Calculations on t-HfO<sub>2</sub> (uniaxial ε_[001] = +2%, ε<sub>⊥</sub> = 0) with GGA-PBEsol (remark: without LO-TO splitting) yield a highest Γ-point phonon frequency of 673 cm-1. Measurements on unstrained HfO2 (P21/c) find a highest zone-centre phonon of 773 cm⁻¹ (Raman scattering).
Calculations on η-MgZn<sub>2</sub> with optB86b-vdW yield a V/N of 16.3 Å³ per atom. Experimentally, it has a volume of 16.23 Å³/atom (diffraction).
With GGA-PBE, we obtain for an ultrathin sheet of SnPtS<sub>2</sub>Se<sub>2</sub> (-1.2% in-plane biaxial strain) (remark: doubtful) an ionization potential (IP) of 5.83 eV.
Calculations on GeSi2N4 (space group Cc) (-1% biaxial strain in the (001) plane) with GGA-PBEsol yield a longest Ge bond length in the first coordination shell of 1.847 Å and a (001) out-of-plane strain of 0.642 %.